Simulation summary

Q: What does PBE give for zirconium vanadium nitride (ZrVN<sub>2</sub>) in #123 (remark: not the ground state)?
A: The c<sub>12</sub> is 193.6 GPa, the c<sub>13</sub> is 86.96 GPa, the c<sub>33</sub> is 510.4 GPa, the c<sub>44</sub> is 111.9 GPa, the maximum local spin moment is 1.335 μ_B and the Poisson's ratio (Voigt–Reuss–Hill average) is 0.248.

Task: estimate the WC result for ordered In<sub>0.25</sub>Ga<sub>0.25</sub>Al<sub>0.5</sub>As<sub>0.25</sub>P<sub>0.5</sub>Sb<sub>0.25</sub> in #6.
Answer: mean atomic volume 24.7 A^3/atom

Q: What does PBEsol give for CdZnTe2 in R-3m?
A: The calculated band gap E<sub>g</sub> is 0.00 eV.

Q: What does r2SCAN give for lutetium telluride (Lu<sub>8</sub>Te) in #189 (-1% [11-20] uniaxial strain)?
A: The mean atomic volume is 28.3 A^3/atom.
In the lab, unstrained Lu8Te (P-62m) shows a volume of 28.74 Å³/atom (diffraction).

Task: estimate the PBEsol result for Tl<sub>2</sub>OsCl<sub>3</sub>Br<sub>3</sub> in #42.
Answer: calculated band gap E<sub>g</sub> 0.00 eV

Task: estimate the PBE result for cadmium pyrovanadate in #227.
Answer: electron band mass 0.72 m_e

Task: estimate the PBEsol result for CoCu in Pmm2 (-0.75% biaxial strain in the (001) plane).
Answer: calculated band gap E<sub>g</sub> 0.00 eV

Q: What does r2SCAN give for sodium vanadium sulfide (NaVS<sub>2</sub>) in #12 (remark: doubtful: the cells may be in different spin or electronic states, so their differences needn't come from the stated change)?
A: The maximum local spin moment is 1.743 μ_B.

Task: estimate the PBEsol result for Hf<sub>3</sub>SiO<sub>8</sub> in #71 (uniaxially strained by +1.6% along [010], zero transverse strain).
Answer: energy difference ΔE with respect to the unstrained lattice 3.860 meV/atom and applied uniaxial stress (σ > 0 for tension) 7.092 GPa

Task: estimate the LAK result for calcium lead fluoride (CaPbF<sub>4</sub>) in #129.
Answer: calculated band gap E<sub>g</sub> 4.54 eV

Q: What does r2SCAN+D3(BJ) give for spinel Y<sub>2</sub>CdS<sub>4</sub> (+1% (001) biaxial strain, out-of-plane dimension fixed)?
A: The mean high-frequency relative permittivity is 5.485 and the orientationally averaged refractive index in the long-wavelength limit is 2.342.

Q: What does r2SCAN give for ordered ZrW<sub>0.5</sub>Mo<sub>1.5</sub>N<sub>3</sub> in #156 ((11-20) plane strained biaxially by -1%)?
A: The cell length a is 2.903 Å, the lattice parameter c is 17.25 Å, the D<sub>calc</sub> is 9.648 g/cm^3, the mean distance to the closest neighbouring atom is 2.185 Å, the shortest center-to-vertex distance in the N coordination polyhedron is 2.157 Å and the longest N–X distance (X = first-shell neighbor) is 2.312 Å.